Calculations on Hg4TeSeS2 in Fmm2 with DFT (PBEsol) yield a volume of 24 Å³ per atom. With DFT (PBEsol), we obtain for β′-RuNb ([110] axis strained uniaxially by +1%) a volume of 15 Å³ per atom. Experimentally, unstrained RuNb (P4/mmm) has a volume of 15.21 Å³/atom (diffraction). Calculations on BAs in P63/mmc with PW91 yield a volume of 13 Å³ per atom. When BAs (F-43m) is measured, the volume is 13.63 Å³/atom (diffraction). Calculations on Nb3HfS8 in P4/mmm (under an applied pressure of 5 GPa) with PET-OMat-S (machine-learned potential) yield a volume of 18 Å³ per atom. With PET-MAD-S 1.6 (machine-learned potential), we obtain for Al2Ti4CN in P-3m1 a volume of 14 Å³ per atom. With DFT (PBE), we obtain for Hf2ZrN2 in R-3m (-2.4% biaxial strain in the (10-10) plane) a volume of 14 Å³ per atom. Calculations on ZrHfSr2O6 in Pmna with SevenNet-l3i5 (machine-learned potential) yield a volume of 14 Å³ per atom. With DFT (PBEsol), we obtain for SnGe in P6_3/mmc a volume of 23 Å³ per atom. Calculations on rock-salt PbSe with DFT (r2SCAN) yield a volume of 29 Å³ per atom. Experimentally, it has a volume of 28.45 Å³/atom (120 K, diffraction). With MACE-MPA-0 (machine-learned potential), we obtain for YNb in Cm (-2% uniaxial strain along [100]) (remark: doubtful: it relaxed to a cell whose proportions differ from the given one's by over 8%) a volume of 25 Å³ per atom. With rigid-ion Morse (force field), we obtain for ZrGeSi2O8 in C2/m (under an applied pressure of 4 GPa) a volume of 10 Å³ per atom. Calculations on WNb2TaC4 in Pmm2 with DFT (PBEsol) yield a volume of 11 Å³ per atom. Calculations on SnPbCu2Te5 in P3m1 with rev-vdW-DF2 yield a volume of 27 Å³ per atom. Calculations on GaScN2 in R-3m with DFT (PBEsol) yield a volume of 10 Å³ per atom. With DFT (PBEsol), we obtain for NbTaO5 in Pmc2_1 ([100] axis strained uniaxially by -4.5%) a volume of 12 Å³ per atom. With DFT (PBEsol), we obtain for Mo4Ta3Ti in Cmm2 (+0.5% biaxial strain parallel to (010)) a volume of 16 Å³ per atom.